Simulation summary

CuMnO2 [C2/m, No. 12] by PBE+D3 -> bulk modulus 117 GPa; vs experimental value: bulk modulus = 116 GPa (monoclinic distorted delafossite, powder, synchrotron XRD in diamond anvil cell)
AgTe [Pnma, No. 62] by DFT (LDA) (remark: it relaxed far from the starting structure) -> lattice constant a 19.350 Å, lattice constant b 8.778 Å, lattice constant c 4.610 Å; vs experimental value: a = 20.1, b = 8.882, c = 4.614 Å (diffraction, on the paper's own axes)
anatase (titanium dioxide) by DFT (PBE) -> calculated least direct gap 2.43 eV; vs experimental value: smallest direct gap = 3.98 eV (anatase, experiment quoted from earlier work)
B2 LuIr by PBE+D3 -> formation energy -0.90 eV per atom; vs experimental value: formation enthalpy = -171 kJ/mol (298 K, high temperature calorimetry)
γ-Ge3N4 [Fd-3m] by HSE06+D3 -> formation energy -0.13 eV per atom; vs experimental value: Ge3N4 (phase not stated): formation enthalpy = -65.3 kJ/mol (298 K)
copper (Cu) by rVV10 -> elastic constant C33 174 GPa, elastic constant C44 75.8 GPa, elastic constant C66 75.8 GPa; vs experimental value: C44 = 75.4 GPa (at room temperature, by averaging published measurements, on single crystals), C66 = 75.2 GPa (single crystal)
Gd3Ga5O12 [Ia-3d] by BEEF-vdW (remark: in its own antiferromagnetic order) -> magnetic moment 0.00 μB per atom
gupeiite (triiron silicide) by DFT (r2SCAN) -> lattice constant a 5.617 Å; vs experimental value: a = 5.64 Å
Ba3Bi2TeO9 [P-3c1] by B3LYP -> volume 17.1 Å³ per atom; vs experimental value: volume = 16.41 Å³/atom (diffraction)
Na [Im-3m] by PET-OMAD, Reuss's bound at 300 K, on a structure that the potential relaxed and DFT didn't -> bulk modulus 7 GPa; vs experimental value: bulk modulus = 6.8 GPa (experimental value quoted from Kittel's table)
BeSO4 [I-4] by rVV10 -> calculated band gap 6.59 eV
titanium tetrachloride (TiCl4) [P21/c, No. 14] by PBE+D3 -> volume 29.8 Å³ per atom; vs experimental value: volume = 29.62 Å³/atom (150 K, diffraction)
MnPt [P4/mmm] by r2SCANh -> lattice constant a 2.858 Å, lattice constant c 3.642 Å; vs experimental value: a = 2.827, c = 3.669 Å (diffraction)
CuCrO2 [R-3m] by vdW-DF3-opt2 -> bulk modulus 155 GPa; vs experimental value: bulk modulus = 156.7 GPa (powder, high-pressure X-ray diffraction)
gold (Au) by DFT (r2SCAN) -> bulk modulus 153 GPa; vs experimental value: bulk modulus = 173.2 GPa (fcc, 293 K)
berthierite (FeSb2S4) by r2SCANh -> calculated band gap 1.71 eV